Relaxed structures from a DFT study of interstitial W in SnO (P4/nmm)

They can include metastable forms and reference structures, such as a clean host or a free molecule. Learned potentials proposed many of the starting structures, and made any amorphous part.

A periodic cell (O24Sn24W, charge +2), relaxed in r2SCAN+rVV10 with forces of up to 0.11 eV/Å left:
49
Lattice="7.5891 -3.7946 4.7668 3.7946 7.5891 -4.7668 -3.7946 7.5891 4.7668" pbc="T T T"
Sn 6.681 6.69 -1.291
Sn 2.839 2.802 -1.208
Sn 2.801 6.717 -1.241
Sn 2.858 10.48 -1.132
O 2.811 4.746 -0.179
O 6.659 4.747 -0.182
O 4.695 6.69 -0.222
O 4.747 2.82 -0.116
O 0.975 2.83 -0.036
O 2.841 8.595 -0.007
O 8.518 2.887 0.06
O 1.027 6.687 0.067
O 2.852 12.334 0.063
O 0.984 14.221 0.075
O 0.928 10.434 0.331
Sn 4.717 4.759 0.966
Sn 8.578 4.841 1.004
Sn 4.806 8.577 0.975
Sn 0.95 1 1.138
Sn 4.733 0.971 1.12
Sn 0.989 4.72 1.085
Sn 8.366 1.201 1.388
Sn 1.175 8.36 1.38
Sn 1.144 12.54 1.387
Sn 6.648 6.678 2.321
Sn 6.722 -0.945 3.483
Sn 2.903 2.896 3.475
Sn -0.947 6.613 3.623
Sn 2.885 10.42 3.552
Sn 6.712 2.998 3.697
Sn 2.895 6.647 3.699
Sn 6.655 10.321 3.741
O 4.838 -0.912 4.526
O 2.896 1.019 4.562
O 6.742 0.999 4.647
O 6.675 -2.86 4.692
O 0.983 2.89 4.656
O 4.777 2.874 4.719
O 0.981 6.629 4.749
O 2.902 4.731 4.77
W 6.645 6.638 4.835
O -0.948 8.522 4.752
O 2.894 8.557 4.799
O 4.786 6.639 5.14
O 6.693 4.651 5.218
O 6.622 8.641 5.202
Sn 4.841 0.937 5.766
Sn 1.005 4.737 5.908
Sn 4.588 4.49 6.125

A periodic cell (O24Sn24W, charge -1, atomic moments summing to 0.9 μB), relaxed in r2SCAN+rVV10 with forces of up to 0.12 eV/Å left:
49
Lattice="7.5891 -3.7946 4.7668 3.7946 7.5891 -4.7668 -3.7946 7.5891 4.7668" pbc="T T T"
Sn 2.907 10.456 -1.156
Sn 2.838 6.518 -1.064
Sn 6.623 6.526 -1.116
O 4.51 2.959 -0.757
O 1.032 10.463 -0.095
O 8.608 2.893 -0.003
O 8.585 6.565 0.026
O 0.866 6.761 0.004
O 6.638 8.447 -0.032
O 2.892 8.525 0.006
O 0.898 14.162 0.002
O 6.616 4.607 0.13
O 2.505 4.73 0.08
O 10.496 4.693 0.095
O 4.706 6.495 0.103
O 2.695 0.76 0.491
W 3.077 2.806 0.645
O 0.974 2.771 0.764
Sn 0.93 8.62 1.071
Sn 0.952 12.309 1.13
Sn 8.589 4.717 1.203
Sn 4.752 8.484 1.159
Sn 0.826 4.905 1.377
Sn 0.787 0.715 1.458
Sn 4.992 0.876 1.524
Sn 4.936 4.766 1.501
Sn -0.973 10.398 2.699
Sn 6.599 6.691 3.491
Sn 2.818 2.779 3.562
Sn 6.671 2.858 3.573
Sn 2.777 6.779 3.565
Sn 6.668 10.437 3.595
Sn 2.84 10.488 3.551
Sn 6.827 -0.958 3.753
Sn -0.947 6.79 3.763
O 2.841 4.755 4.552
O 4.696 2.804 4.652
O 6.573 4.797 4.659
O 4.652 6.734 4.693
O 6.627 8.558 4.718
O 6.695 0.966 4.835
O 1.021 2.828 4.79
O -0.837 4.791 4.777
O 1.019 6.754 4.839
O 2.796 8.749 4.804
Sn 4.676 4.747 5.763
Sn 4.735 0.907 5.921
Sn 1.024 4.789 5.892
Sn 4.761 8.604 5.873

A periodic cell (O50Sn50W, charge +2), relaxed in r2SCAN+rVV10 with forces of up to 0.16 eV/Å left:
101
Lattice="0 -11.3837 4.7668 -7.5891 3.7946 9.5336 -11.3837 3.7946 -4.7668" pbc="T T T"
Sn -12.263 -0.962 -1.181
Sn -8.511 2.812 -1.201
Sn -12.295 2.851 -1.212
Sn -8.505 -0.991 -1.093
O -10.404 2.848 -0.083
O -10.445 -4.766 0.006
O -12.338 -2.847 -0.033
O -2.846 -0.977 0.003
O -10.42 -0.949 0.012
O -4.766 0.937 0.007
O -12.26 0.964 -0.017
O -8.493 0.953 -0.01
O -14.261 2.757 0.001
O -8.526 -2.864 0.126
O -4.755 -2.875 0.099
O -6.635 -1.001 0.108
Sn -10.468 -6.697 1.102
Sn -2.825 0.932 1.141
Sn -6.62 -6.676 1.169
Sn -10.484 -2.852 1.172
Sn -6.629 -2.867 1.217
Sn -2.815 -2.869 1.174
Sn -13.978 0.926 1.171
Sn -10.361 0.986 1.156
Sn -6.625 0.977 1.175
Sn -14.219 4.713 1.179
Sn -8.843 -4.995 3.273
Sn -8.781 -0.853 3.258
Sn -4.521 -4.903 3.384
Sn -4.61 -0.845 3.502
Sn -4.727 -8.559 3.616
Sn -0.949 -8.554 3.589
Sn -12.41 -4.755 3.587
Sn -12.397 -0.954 3.628
Sn -12.3 2.799 3.637
Sn -8.495 2.852 3.566
Sn -16.08 2.95 3.835
O -6.685 -4.89 4.184
O -4.938 -2.991 4.296
W -7.068 -2.918 4.281
O -8.462 0.824 4.601
O -0.953 -10.467 4.721
O -12.353 -6.689 4.741
O -8.611 -6.622 4.653
O -4.68 -6.603 4.723
O -10.497 -4.703 4.714
O -12.427 -2.842 4.723
O -10.436 -1.073 4.668
O -10.364 2.774 4.738
O -18.026 6.601 4.725
O -2.842 -8.551 4.773
O -6.628 -8.478 4.779
O -14.218 -4.775 4.819
O -2.792 -4.684 4.758
O -12.296 0.91 4.813
O -16.102 0.967 4.84
O -4.711 0.981 4.757
O -14.185 2.847 4.844
O -6.655 2.833 4.766
O -12.267 4.688 4.765
O -6.31 -1.065 4.909
O -14.234 -0.951 4.863
O -16.084 4.769 4.928
O -8.462 -2.961 5.372
Sn -6.664 -6.507 5.751
Sn -10.45 -6.661 5.875
Sn -2.831 -6.641 5.918
Sn -10.353 0.871 5.866
Sn -6.647 0.894 5.874
Sn -14.22 -2.892 5.998
Sn -10.594 -2.877 5.96
Sn -14.201 0.936 6.009
Sn -18.053 4.777 5.988
Sn -14.125 4.763 6.003
Sn -5.55 -2.679 6.478
Sn -8.551 2.796 8.35
Sn -4.736 -8.531 8.409
Sn -16.092 -4.775 8.407
Sn -12.3 -4.767 8.392
Sn -8.498 -4.735 8.397
Sn -16.119 -0.956 8.435
Sn -12.322 -0.959 8.434
Sn -8.49 -0.979 8.421
Sn -12.336 2.805 8.429
Sn -4.713 -4.829 8.525
O -8.522 -6.643 9.517
O -10.414 -4.754 9.537
O -16.12 -2.893 9.525
O -12.325 -2.857 9.543
O -10.401 -0.975 9.537
O -8.53 0.924 9.541
O -4.723 -6.691 9.638
O -14.173 -4.78 9.567
O -6.598 -4.778 9.61
O -8.469 -2.857 9.591
O -14.239 -0.942 9.623
O -6.6 -0.919 9.649
Sn -10.391 -6.677 10.679
Sn -6.671 -6.687 10.741
Sn -10.395 -2.885 10.695
Sn -6.607 -2.865 10.768

A periodic cell (O50Sn50W), relaxed in r2SCAN+rVV10:
101
Lattice="0 -11.3837 4.7668 -7.5891 3.7946 9.5336 -11.3837 3.7946 -4.7668" pbc="T T T"
Sn -8.557 -0.928 -1.299
Sn -8.593 2.916 -1.263
Sn -12.313 -0.935 -1.182
Sn -12.433 2.862 -1.06
O -8.571 -2.845 -0.177
O -6.704 -0.919 -0.168
O -8.574 1.013 -0.185
O -4.737 1.04 -0.174
O -10.4 -0.92 -0.05
O -2.801 -0.928 -0.127
O -10.434 -4.724 -0.031
O -12.298 -2.82 -0.008
O -10.47 2.881 -0.037
O -12.319 0.934 0.052
O -14.184 2.839 0.422
Sn -6.684 -2.867 1.02
Sn -6.67 1.021 0.999
Sn -2.829 1.019 1.037
Sn -10.481 -6.614 1.114
Sn -6.643 -6.58 1.116
Sn -2.822 -2.869 1.056
Sn -10.385 -2.822 1.096
Sn -10.353 0.965 1.09
Sn -14.019 0.752 1.395
Sn -14.038 4.938 1.41
Sn -4.766 -0.919 2.339
Sn -4.729 -8.478 3.453
Sn -0.91 -8.479 3.523
Sn -12.325 -4.74 3.61
Sn -8.542 -4.737 3.607
Sn -12.284 -0.986 3.625
Sn -8.545 2.845 3.618
Sn -12.313 2.854 3.64
Sn -4.735 -4.635 3.692
Sn -8.429 -0.958 3.719
Sn -16.116 2.864 3.661
O -0.926 -10.387 4.623
O -6.642 -8.467 4.562
O -2.826 -8.465 4.6
O -4.726 -6.606 4.693
O -14.229 -0.967 4.746
O -16.115 0.943 4.743
O -18.054 6.667 4.732
O -12.348 -6.608 4.827
O -8.542 -6.634 4.771
O -14.208 -4.749 4.828
O -10.435 -4.742 4.782
O -6.65 -4.748 4.816
O -2.809 -4.736 4.807
O -8.514 -2.88 4.836
O -12.33 -2.845 4.797
O -10.395 -0.971 4.763
W -4.737 -0.951 4.787
O -12.325 0.918 4.762
O -8.527 0.96 4.825
O -10.439 2.835 4.798
O -6.658 2.832 4.817
O -14.216 2.857 4.787
O -16.132 4.772 4.785
O -12.318 4.763 4.778
O -4.722 -2.889 5.186
O -6.666 -0.964 5.191
O -4.735 0.984 5.195
Sn -6.609 -6.709 5.857
Sn -2.839 -6.687 5.867
Sn -10.402 -6.641 5.935
Sn -14.241 -2.816 5.934
Sn -14.23 0.93 5.908
Sn -10.459 0.93 5.937
Sn -18.071 4.779 5.885
Sn -14.223 4.777 5.928
Sn -10.449 -2.861 5.953
Sn -6.811 -3.054 6.175
Sn -6.823 1.142 6.172
Sn -16.16 -0.973 8.291
Sn -12.329 -0.965 8.269
Sn -8.51 -0.97 8.335
Sn -12.333 2.86 8.304
Sn -8.546 2.888 8.298
Sn -8.552 -4.767 8.416
Sn -4.742 -4.777 8.37
Sn -16.13 -4.714 8.396
Sn -12.304 -4.707 8.415
Sn -4.739 -8.636 8.475
O -14.251 -0.985 9.379
O -10.413 -0.975 9.404
O -12.339 0.9 9.381
O -8.511 0.952 9.412
O -4.744 -6.675 9.516
O -6.629 -4.758 9.53
O -14.219 -4.704 9.538
O -8.516 -2.855 9.534
O -16.159 -2.835 9.537
O -12.319 -2.815 9.519
O -6.628 -0.941 9.541
O -8.543 -6.642 9.56
O -10.426 -4.72 9.571
Sn -10.437 -6.638 10.72
Sn -6.632 -6.616 10.702
Sn -10.425 -2.784 10.666
Sn -6.629 -2.842 10.688

A periodic cell (O50Sn50W, charge +1, atomic moments summing to 1.1 μB), relaxed in r2SCAN+rVV10:
101
Lattice="0 -11.3837 4.7668 -7.5891 3.7946 9.5336 -11.3837 3.7946 -4.7668" pbc="T T T"
Sn -12.337 -0.969 -1.123
Sn -8.505 -0.977 -1.094
Sn -8.54 2.845 -1.12
Sn -12.329 2.859 -1.114
O -10.421 -4.759 0.021
O -12.344 -2.874 0.021
O -10.426 -0.967 0.024
O -12.338 0.943 0.024
O -8.544 0.946 0.029
O -14.238 2.869 0.033
O -10.441 2.853 0.047
O -8.521 -2.875 0.054
O -6.661 -0.956 0.135
O -4.765 0.963 0.129
O -4.781 -2.859 0.204
O -2.855 -0.913 0.225
Sn -10.443 0.94 1.146
Sn -10.44 -2.874 1.168
Sn -14.249 0.947 1.165
Sn -6.669 0.977 1.226
Sn -14.268 4.778 1.164
Sn -6.679 -6.69 1.255
Sn -10.402 -6.614 1.251
Sn -6.657 -2.889 1.266
Sn -2.846 -2.852 1.332
Sn -2.86 0.982 1.295
Sn -12.534 -1.146 3.39
Sn -8.356 -1.14 3.396
Sn -12.543 3.051 3.391
Sn -8.356 3.073 3.403
Sn -12.331 -4.778 3.621
Sn -8.536 -4.78 3.623
Sn -4.75 -4.734 3.626
Sn -4.716 -0.939 3.627
Sn -4.755 -8.579 3.656
Sn -0.957 -8.587 3.67
Sn -16.211 2.845 3.683
O -10.444 -0.971 4.4
O -12.371 0.958 4.391
O -8.515 0.981 4.403
O -10.449 2.894 4.404
O -12.353 -2.84 4.731
O -8.525 -2.839 4.727
O -14.226 -0.965 4.73
O -6.656 -0.952 4.736
W -10.441 0.96 4.743
O -14.249 2.861 4.723
O -6.653 2.888 4.736
O -12.367 4.744 4.734
O -2.861 -8.559 4.812
O -6.65 -8.527 4.801
O -4.751 -6.652 4.762
O -12.339 -6.627 4.807
O -8.542 -6.631 4.803
O -14.232 -4.735 4.779
O -10.439 -4.722 4.797
O -6.639 -4.736 4.792
O -2.861 -4.749 4.788
O -4.754 -2.831 4.788
O -16.116 0.93 4.826
O -4.773 0.971 4.79
O -16.146 4.73 4.84
O -0.944 -10.417 4.921
O -18.002 6.644 4.925
Sn -10.437 -2.79 5.845
Sn -6.709 0.962 5.846
Sn -2.874 -6.663 5.916
Sn -6.621 -6.617 5.923
Sn -14.235 -2.839 5.945
Sn -6.65 -2.834 5.949
Sn -14.169 0.948 5.85
Sn -10.439 -6.614 5.953
Sn -14.235 4.731 5.96
Sn -17.987 4.74 6.097
Sn -10.423 0.938 7.251
Sn -4.722 -8.509 8.381
Sn -12.335 -4.684 8.441
Sn -4.793 -4.737 8.397
Sn -16.096 -0.967 8.434
Sn -16.159 -4.763 8.452
Sn -8.558 -4.675 8.458
Sn -12.334 -0.99 8.571
Sn -8.52 -0.984 8.603
Sn -12.352 2.855 8.56
Sn -8.517 2.858 8.589
O -8.532 -6.624 9.524
O -4.746 -6.629 9.561
O -14.245 -4.758 9.571
O -10.45 -4.759 9.619
O -6.646 -4.745 9.581
O -16.124 -2.858 9.581
O -12.34 -2.883 9.692
O -8.536 -2.885 9.725
O -14.241 -0.983 9.667
O -6.62 -0.984 9.725
O -10.43 -1.009 9.773
O -8.489 0.934 9.772
Sn -10.453 -6.703 10.636
Sn -6.638 -6.641 10.732
Sn -6.599 -2.897 10.823
Sn -10.442 -2.898 10.868

A periodic cell (O24Sn24W, charge +1, net moment 1 μB), relaxed in HSE06 with forces of up to 0.12 eV/Å left:
49
Lattice="7.5891 -3.7946 4.7668 3.7946 7.5891 -4.7668 -3.7946 7.5891 4.7668" pbc="T T T"
Sn 2.629 3.028 -1.382
Sn 2.849 6.67 -1.064
Sn 2.879 10.44 -1.135
Sn 6.548 6.605 -0.992
O 4.717 2.909 -0.427
O 2.801 4.698 -0.059
O 0.946 2.848 -0.022
O 8.551 2.912 -0.006
O 2.87 8.593 0.009
O 0.981 10.472 -0.009
O 10.459 4.739 0.066
O 4.734 10.497 0.083
O 6.632 4.684 0.159
O 4.652 6.597 0.175
O 8.505 6.581 0.183
O 1.03 6.672 0.172
O 6.546 8.515 0.181
Sn 1.029 0.935 1.057
Sn 4.683 4.605 1.116
Sn 0.936 12.371 1.122
Sn 0.996 4.708 1.209
Sn 1.005 8.608 1.183
Sn 8.557 4.722 1.29
Sn 4.693 8.565 1.254
Sn 4.704 0.936 2.418
Sn -1.137 6.486 3.383
Sn 3.048 6.461 3.391
Sn 3.039 10.708 3.458
Sn 6.613 10.468 3.617
Sn 6.666 6.624 3.662
Sn 6.579 -0.948 3.77
Sn 2.823 2.808 3.759
Sn 6.679 2.888 3.776
O 0.987 6.63 4.331
O -0.99 8.546 4.377
O 2.9 8.598 4.377
O -0.96 4.804 4.708
O 2.863 4.771 4.715
O -2.856 6.633 4.685
O 4.724 6.636 4.735
W 0.966 8.57 4.695
O 6.604 8.555 4.738
O 6.686 0.958 4.943
O 4.728 2.896 4.927
O 6.666 4.811 4.942
Sn 0.942 4.894 5.807
Sn 4.666 8.57 5.795
Sn 4.712 0.933 5.988
Sn 4.705 4.793 5.971

A periodic cell (O24Sn24W, charge +4), relaxed in HSE06 with forces of up to 0.22 eV/Å left:
49
Lattice="7.5891 -3.7946 4.7668 3.7946 7.5891 -4.7668 -3.7946 7.5891 4.7668" pbc="T T T"
Sn 2.892 10.454 -1.195
Sn 6.622 6.615 -1.122
Sn 2.899 6.61 -1.01
O 0.993 10.43 -0.181
O 8.501 6.609 0.006
O 2.876 8.547 -0.012
O 6.629 4.686 0.067
O 0.987 6.585 0.061
O 4.788 6.672 0.134
O 0.913 14.206 0.107
W 2.834 2.841 0.168
O 2.993 4.693 0.257
O 2.694 0.978 0.382
O 4.671 2.68 0.413
O 0.982 2.979 0.439
Sn 0.976 8.552 0.994
Sn 0.942 12.268 1.036
Sn 8.576 4.735 1.16
Sn 4.771 8.618 1.161
Sn 0.713 0.692 1.428
Sn 5.052 0.737 1.405
Sn 0.638 4.966 1.426
Sn 5.005 4.98 1.402
Sn -0.973 10.368 2.263
Sn 6.703 6.649 3.476
Sn 6.72 10.494 3.532
Sn 6.679 2.786 3.58
Sn 2.797 2.86 3.606
Sn 2.815 6.69 3.579
Sn 2.933 10.439 3.668
Sn 6.629 -0.934 3.759
Sn -0.964 6.679 3.774
O 6.695 8.555 4.519
O 6.691 4.675 4.575
O 4.761 6.64 4.555
O 2.821 0.967 4.703
O 4.706 2.871 4.666
O 2.82 4.796 4.709
O 4.832 10.45 4.694
O 6.702 -2.815 4.821
O 0.961 2.89 4.779
O -0.947 4.766 4.795
O 0.941 6.698 4.832
O 2.922 8.539 4.847
O 6.583 0.986 4.878
Sn 4.74 4.737 5.683
Sn 4.884 8.539 5.731
Sn 4.641 0.982 5.899
Sn 0.965 4.744 5.921

A periodic cell (O24Sn24W, charge +2), relaxed in HSE06 with forces of up to 0.16 eV/Å left:
49
Lattice="7.5891 -3.7946 4.7668 3.7946 7.5891 -4.7668 -3.7946 7.5891 4.7668" pbc="T T T"
Sn 6.6 6.619 -1.168
Sn 2.739 10.448 -1.152
Sn 2.888 6.626 -1.116
Sn 2.902 2.9 -0.858
O 6.587 4.756 0.003
O 10.386 4.768 0.021
O 0.968 6.669 -0.012
O 2.873 8.571 0.013
O 0.882 10.375 0.007
O 2.702 12.316 0.007
O 2.899 0.908 0.083
O 0.959 2.843 0.084
O 4.723 6.641 0.078
O 4.777 2.851 0.228
O 2.897 4.751 0.179
Sn 8.519 4.777 1.119
Sn 4.769 8.584 1.146
Sn 0.849 12.332 1.142
Sn 4.798 0.814 1.168
Sn 0.886 0.9 1.174
Sn 0.851 4.769 1.173
Sn 4.793 4.82 1.224
Sn 1.164 8.432 1.244
Sn 2.48 2.628 3.273
Sn 6.866 2.696 3.346
Sn 2.59 6.774 3.324
Sn 6.812 6.747 3.439
Sn 6.652 -0.979 3.609
Sn 6.604 10.504 3.563
Sn -1.019 6.576 3.685
Sn 2.799 10.43 3.667
O 4.661 2.763 4.11
O 6.404 4.605 4.135
W 4.32 4.696 4.202
O 6.674 8.621 4.633
O 4.693 -0.887 4.721
O 2.723 0.996 4.654
O 6.668 0.973 4.674
O 0.882 2.938 4.704
O 0.959 6.472 4.678
O 2.884 8.417 4.663
O 4.678 10.446 4.714
O 5.122 6.548 4.804
O -2.884 6.694 4.766
O 2.976 4.589 5.345
Sn 4.695 1.08 5.69
Sn 4.792 8.504 5.796
Sn 0.837 4.697 5.954
Sn 5.948 5.057 6.391

A periodic cell (O24Sn24W, charge -2, net moment 2 μB), relaxed in HSE06:
49
Lattice="7.5891 -3.7946 4.7668 3.7946 7.5891 -4.7668 -3.7946 7.5891 4.7668" pbc="T T T"
Sn 6.614 6.516 -1.119
Sn 2.904 10.439 -1.137
Sn 2.83 6.453 -1.043
O 4.527 3.092 -0.78
O 1.066 10.436 -0.065
O 8.638 2.912 -0.013
O 8.576 6.582 0.004
O 0.851 6.739 0.014
O 6.62 8.445 -0.036
O 2.926 8.478 -0.045
O 0.857 14.152 0
O 4.741 6.484 0.059
O 6.645 4.619 0.154
O 2.586 4.813 0.291
O 2.655 0.733 0.538
W 3.099 2.788 0.609
O 1.033 2.786 0.749
Sn 4.735 8.454 1.125
Sn 0.968 8.593 1.124
Sn 0.94 12.294 1.136
Sn 8.605 4.721 1.166
Sn 0.749 0.737 1.417
Sn 0.806 4.891 1.395
Sn 5.022 0.905 1.473
Sn 4.914 4.78 1.489
Sn -0.955 10.351 2.684
Sn 6.583 6.65 3.539
Sn 2.828 10.523 3.547
Sn 2.81 2.775 3.588
Sn 6.674 2.859 3.603
Sn 2.789 6.795 3.56
Sn 6.658 10.422 3.591
Sn 6.791 -0.926 3.694
Sn -0.97 6.824 3.785
O 2.826 4.731 4.544
O 4.68 2.78 4.661
O 6.557 4.771 4.69
O 4.639 6.721 4.722
O 6.611 8.539 4.708
O 6.7 -2.857 4.806
O 6.69 0.953 4.836
O 1.004 2.821 4.807
O -0.835 4.811 4.763
O 1.032 6.768 4.823
O 2.808 8.768 4.751
Sn 4.656 4.735 5.778
Sn 4.723 0.901 5.896
Sn 1.01 4.809 5.858
Sn 4.777 8.614 5.892

A periodic cell (O24Sn24W, charge -4), relaxed in HSE06 with forces of up to 0.19 eV/Å left:
49
Lattice="7.5891 -3.7946 4.7668 3.7946 7.5891 -4.7668 -3.7946 7.5891 4.7668" pbc="T T T"
Sn 2.845 6.34 -1.318
Sn 2.905 10.594 -1.232
Sn 6.543 6.58 -1.07
O 2.679 4.288 -0.851
O 2.905 8.687 -0.242
O 4.663 2.536 -0.098
O 1.091 10.57 -0.085
O 0.794 14.19 -0.076
O 10.308 4.712 -0.03
O 4.502 6.542 0.028
O 1.183 6.611 0.005
O 6.486 8.498 0.048
O 8.454 2.946 0.12
O 6.633 4.828 0.126
O 0.832 2.621 0.402
O 2.789 0.631 0.555
W 2.796 3.141 0.936
Sn 1.187 8.608 1.027
Sn 4.604 8.575 1.082
Sn 0.958 12.361 1.12
Sn 8.528 4.834 1.175
Sn 0.833 0.789 1.401
Sn 4.677 1.005 1.444
Sn 1.003 5.129 1.604
Sn 4.58 5.029 1.664
Sn -0.674 10.151 2.898
Sn 2.766 2.775 3.561
Sn 6.752 2.79 3.648
Sn 6.581 6.572 3.554
Sn 2.87 6.662 3.563
Sn 6.541 10.424 3.637
Sn -0.929 6.81 3.684
Sn 2.815 10.517 3.691
Sn 6.836 -0.918 3.806
O 3.162 8.528 4.42
O 4.705 2.763 4.643
O 2.844 4.68 4.683
O 4.776 -0.822 4.785
O 0.93 2.94 4.832
O 6.774 4.665 4.815
O -0.887 4.933 4.805
O 4.777 6.511 4.82
O 1.117 6.739 4.755
O 6.519 8.539 4.772
O 6.748 1.033 4.931
Sn 4.78 0.987 5.939
Sn 4.712 4.655 5.901
Sn 1.003 4.88 5.886
Sn 4.698 8.524 5.869

A periodic cell (O24Sn24W, charge -3, net moment 1 μB), relaxed in HSE06 with forces of up to 0.15 eV/Å left:
49
Lattice="7.5891 -3.7946 4.7668 3.7946 7.5891 -4.7668 -3.7946 7.5891 4.7668" pbc="T T T"
Sn 2.81 6.46 -1.065
Sn 6.605 6.504 -1.138
Sn 2.891 10.439 -1.124
O 4.531 3.054 -0.784
O 2.962 8.473 -0.089
O 4.737 6.477 0.032
O 8.577 6.585 0.001
O 0.848 6.753 0.013
O 6.608 8.435 -0.039
O 1.078 10.42 -0.023
O 0.864 14.169 0.012
O 6.638 4.62 0.141
O 2.587 4.843 0.287
O 2.692 0.723 0.551
W 3.097 2.806 0.594
O 1.023 2.787 0.727
Sn 4.725 8.439 1.11
Sn 8.593 4.721 1.153
Sn 0.977 8.592 1.214
Sn 0.917 12.276 1.177
Sn 0.773 0.726 1.422
Sn 0.82 4.919 1.406
Sn 5.004 0.905 1.466
Sn 4.888 4.801 1.494
Sn -0.957 10.327 2.661
Sn 6.571 6.627 3.548
Sn 2.804 6.812 3.547
Sn 2.827 10.515 3.53
Sn 2.798 2.778 3.583
Sn 6.67 2.859 3.604
Sn 6.669 10.425 3.582
Sn 6.831 -0.927 3.732
Sn -0.976 6.832 3.767
O 2.831 4.727 4.553
O 4.659 2.76 4.669
O 6.527 4.747 4.681
O -0.83 4.812 4.749
O 4.659 6.73 4.74
O 6.622 8.558 4.695
O 4.846 10.529 4.711
O 6.711 -2.846 4.812
O 1.002 2.828 4.813
O 1.037 6.767 4.795
O 2.804 8.768 4.75
O 6.689 0.954 4.868
Sn 4.651 4.723 5.795
Sn 4.705 0.894 5.904
Sn 1.002 4.818 5.851
Sn 4.805 8.629 5.922

A periodic cell (O24Sn24W, charge -1, net moment 1 μB), relaxed in HSE06 with forces of up to 0.26 eV/Å left:
49
Lattice="7.5891 -3.7946 4.7668 3.7946 7.5891 -4.7668 -3.7946 7.5891 4.7668" pbc="T T T"
Sn 2.829 2.804 -1.157
Sn 2.827 6.678 -1.237
Sn 6.681 6.688 -1.138
Sn 2.685 10.507 -1.123
O 4.743 2.781 -0.134
O 2.794 4.709 -0.142
O 6.682 4.705 -0.117
O 4.684 6.678 -0.132
O 2.794 8.584 -0.128
O 2.828 0.936 0.03
O 0.926 2.82 -0.023
O 1.041 6.689 0.048
O 0.982 14.19 0.037
O 1.048 10.49 0.465
Sn 0.948 4.749 1.045
Sn 4.76 8.632 1.021
Sn 0.885 0.947 1.09
Sn 4.755 0.971 1.109
Sn 4.753 4.749 1.063
Sn 8.625 4.761 1.058
Sn 1.206 8.413 1.341
Sn 8.382 1.136 1.359
Sn 1.144 12.505 1.398
Sn 6.704 6.73 2.304
Sn 6.694 -0.95 3.498
Sn 2.839 2.906 3.458
Sn 2.893 10.419 3.549
Sn 6.732 3.093 3.641
Sn -0.921 6.641 3.63
Sn 3.01 6.631 3.738
Sn 6.671 10.211 3.679
O 6.703 -2.914 4.575
O 4.89 -0.893 4.622
O 6.752 1.045 4.565
O 2.876 1.097 4.612
O 0.896 2.946 4.56
O 4.785 2.964 4.575
O 4.745 10.371 4.731
O 2.857 4.689 4.773
O -0.943 4.809 4.817
O 1.012 6.64 4.772
W 6.666 6.642 4.758
O 2.883 8.544 4.784
O 4.707 6.581 5.222
O 6.721 4.688 5.255
O 6.653 8.589 5.288
Sn 4.865 1.038 5.777
Sn 0.975 4.714 5.859
Sn 4.602 4.515 6.079

A periodic cell (O24Sn24W, charge +3, net moment 1 μB), relaxed in HSE06 with forces of up to 0.32 eV/Å left:
49
Lattice="7.5891 -3.7946 4.7668 3.7946 7.5891 -4.7668 -3.7946 7.5891 4.7668" pbc="T T T"
Sn 2.888 10.453 -1.174
Sn 6.639 6.621 -1.128
Sn 2.9 6.599 -1.023
O 0.992 10.432 -0.164
O 8.528 6.642 0.014
O 2.873 8.547 -0.011
O 2.836 12.36 0.028
O 6.654 4.724 0.056
O 0.998 6.577 0.052
O 4.777 6.641 0.124
O 0.904 14.233 0.088
W 2.843 2.835 0.198
O 4.813 2.715 0.33
O 2.951 4.686 0.303
O 2.722 0.986 0.411
O 0.872 2.945 0.429
Sn 0.967 8.539 1.01
Sn 0.927 12.291 1.034
Sn 8.565 4.739 1.148
Sn 4.759 8.601 1.161
Sn 0.69 0.747 1.407
Sn 5.064 0.775 1.394
Sn 0.652 4.924 1.413
Sn 5.008 4.93 1.385
Sn -0.966 10.37 2.309
Sn 6.709 6.644 3.48
Sn 6.681 10.504 3.53
Sn 6.7 2.781 3.57
Sn 2.787 2.86 3.612
Sn 2.824 6.679 3.574
Sn 2.826 10.423 3.71
Sn 6.697 -0.923 3.771
Sn -0.962 6.68 3.765
O 4.787 6.617 4.55
O 6.691 8.565 4.511
O 4.697 2.872 4.641
O 6.703 4.655 4.575
O 2.812 0.966 4.702
O 2.827 4.795 4.707
O 4.797 10.442 4.72
O 6.662 -2.832 4.805
O 0.958 2.892 4.792
O 0.945 6.709 4.826
O 2.951 8.491 4.849
O 6.582 1.018 4.872
Sn 4.762 4.737 5.684
Sn 4.896 8.538 5.74
Sn 4.646 0.987 5.887
Sn 0.966 4.759 5.93

A periodic cell (O24Sn24W, net moment 2 μB), relaxed in HSE06 with forces of up to 0.19 eV/Å left:
49
Lattice="7.5891 -3.7946 4.7668 3.7946 7.5891 -4.7668 -3.7946 7.5891 4.7668" pbc="T T T"
Sn 2.812 2.786 -1.2
Sn 2.817 6.685 -1.232
Sn 6.688 6.698 -1.211
Sn 2.739 10.502 -1.067
O 4.75 2.783 -0.195
O 2.789 4.708 -0.186
O 6.679 4.717 -0.179
O 4.696 6.658 -0.183
O 2.837 0.947 0.028
O 0.936 2.813 -0.021
O 8.533 2.836 0.04
O 1.043 6.694 0.045
O 2.851 8.569 -0.048
O 0.978 14.213 0.044
O 1.046 10.476 0.446
Sn 4.741 4.724 1
Sn 8.582 4.795 1.002
Sn 4.79 8.585 0.977
Sn 0.915 0.967 1.123
Sn 4.762 0.991 1.099
Sn 0.966 4.745 1.054
Sn 8.372 1.126 1.366
Sn 1.183 8.391 1.353
Sn 1.139 12.512 1.376
Sn 6.69 6.7 2.29
Sn 6.698 -0.937 3.513
Sn 2.844 2.908 3.475
Sn 2.911 10.406 3.545
Sn 6.725 3.045 3.646
Sn -0.915 6.648 3.635
Sn 2.977 6.621 3.741
Sn 6.665 10.281 3.73
O 4.864 -0.876 4.592
O 6.757 1.032 4.591
O 2.881 1.073 4.586
O 4.775 2.95 4.575
O 6.658 -2.883 4.667
O 0.906 2.9 4.677
O 2.841 4.687 4.786
O -0.927 4.815 4.83
W 6.661 6.635 4.78
O 1.014 6.657 4.788
O 2.901 8.553 4.773
O 6.712 4.684 5.231
O 4.702 6.577 5.207
O 6.64 8.586 5.255
Sn 4.857 1.039 5.769
Sn 0.984 4.742 5.903
Sn 4.597 4.514 6.073
